Experiment gives unstrained Hf (P63/mmc) a volume of 22.38 Å³/atom (diffraction).
Q: What does PET-OMAD-S (machine-learned potential) give for alpha-Hf (+1.5% biaxial strain parallel to (10-10))?
A: The volume is 22.0 Å³/atom.

Q: What does SevenNet-0 (machine-learned potential) give for HfSn2GeO8 (Cm)?
A: The volume is 13.4 Å³/atom.

When NiSi (Pnma) is measured, the volume is 12.15 Å³/atom (diffraction).
Q: What does GGA-PBE give for NiSi (P63/mmc) (started as wurtzite)?
A: The volume is 15.5 Å³/atom.

Q: What does PET-OMat-S (machine-learned potential) give for LiMgSb (P4/nmm, tetragonal)?
A: The volume is 21.6 Å³/atom.

Task: estimate the PET-OMat-S (machine-learned potential) result for Pd4Se (P-421c, tetragonal).
Answer: volume 16.2 Å³/atom

Task: estimate the GGA-PBEsol result for Mn2Fe2N (Pmma) (+1.5% uniaxial strain along [010]) (remark: doubtful).
Answer: volume 10.1 Å³/atom

Q: What does SevenNet-l3i5 (machine-learned potential) give for Pb2GaSbO6 (P4/mmm) (+2.25% uniaxial strain along [110])?
A: The volume is 13.1 Å³/atom.

Q: What does GGA-PBEsol give for NiCuAl3 (P3m1, trigonal) (external pressure of 2.5 GPa)?
A: The volume is 13.7 Å³/atom.

Q: What does GFN1-xTB (tight binding) give for Ge3Si5 (Cmm2)?
A: The volume is 22.8 Å³/atom.

Q: What does GGA-PBE give for HfZr3O8 (Amm2) (-2% biaxial strain in the (001) plane)?
A: The volume is 11.1 Å³/atom.

Q: What does DFT-LDA give for InBN2 (P3m1)?
A: The volume is 10.2 Å³/atom.

Task: estimate the r²SCAN result for Hf7CN6 (R-3m, rhombohedral) (+1% biaxial strain parallel to (0001)).
Answer: volume 11.8 Å³/atom

Q: What does r2SCAN+rVV10 give for Ge2C3 (R3m, rhombohedral) (-2.25% biaxial strain parallel to (0001))?
A: The volume is 10.6 Å³/atom.

Experimentally, FeNbO4 (P2/c) has a volume of 10.82 Å³/atom (diffraction).
Task: estimate the GGA-PBEsol result for FeNbO4 (Cmmm) (spins alternating (001) planes).
Answer: volume 10.9 Å³/atom

Task: estimate the r2SCAN+rVV10 result for SnOS (P4/nmm).
Answer: volume 15.8 Å³/atom

Q: What does GGA-PBE give for TaTiSi4 (F222, orthorhombic) (external pressure of 2.5 GPa)?
A: The volume is 14.2 Å³/atom.

Q: What does GGA-PBE give for Ba2LaAg3O7 (Pmmm, orthorhombic)?
A: The volume is 16.5 Å³/atom.

Q: What does r2SCAN+rVV10 give for ordered Ga2S1.5Te1.5 (C2/m, monoclinic)?
A: The volume is 24.0 Å³/atom.

Experiment gives ZrO2 (P21/c) a volume of 11.70 Å³/atom (diffraction).
Q: What does revPBE give for anatase-type ZrO2?
A: The volume is 14.7 Å³/atom.

Task: estimate the PET-OMAD-S (machine-learned potential) result for KSrHfBiO6 (F-43m, cubic) (+0.75% biaxial strain parallel to (001)).
Answer: volume 14.2 Å³/atom

In the lab, AgI (P6mm) shows a volume of 34.45 Å³/atom (diffraction).
Task: estimate the GFN1-xTB (tight binding) result for rock-salt AgI.
Answer: volume 28.9 Å³/atom

Task: estimate the GFN1-xTB (tight binding) result for NbS2 (P-3m1, trigonal) (+1% biaxial strain parallel to (0001)).
Answer: volume 15.5 Å³/atom

Q: What does rev-vdW-DF2 give for YbGePCl (R3m, rhombohedral)?
A: The volume is 23.9 Å³/atom.

Q: What does Stillinger-Weber (force field) give for Zn3SeTe2 (I-4m2, tetragonal) (atomic ordering with I-4m2 symmetry)?
A: The volume is 26.5 Å³/atom.

Q: What does GGA-PBEsol give for Ge9Si (R3m)?
A: The volume is 22.5 Å³/atom.

Task: estimate the MACE-MPA-0 (machine-learned potential) result for HfTi2N3 (P-3m1, trigonal).
Answer: volume 10.3 Å³/atom

Task: estimate the PET-OMat-S (machine-learned potential) result for Li3Cu3PAs (P3m1) (+2% uniaxial strain along [1-100]).
Answer: volume 13.9 Å³/atom

Q: What does rev-vdW-DF2 give for Cd2Si2As3Br3 (Cm)?
A: The volume is 23.9 Å³/atom.

Measurements on unstrained SnSb (Fm-3m) find a volume of 28.79 Å³/atom (diffraction).
Task: estimate the GGA-PBE result for SnSb (Pmna, orthorhombic) (-2% biaxial strain parallel to (001)).
Answer: volume 29.1 Å³/atom

Task: estimate the PBE+D3(BJ) result for 1T-HfS2.
Answer: volume 21.5 Å³/atom

Task: estimate the GGA-PBE result for ordered In0.75Al0.25N (R3m, rhombohedral).
Answer: volume 14.9 Å³/atom

In experiments on unstrained YCo5 (P6/mmm), the volume is 14.06 Å³/atom (diffraction).
Q: What does PET-OMat-S (machine-learned potential) give for YCo5 (P6/mmm) (+1.5% biaxial strain in the (0001) plane)?
A: The volume is 14.0 Å³/atom.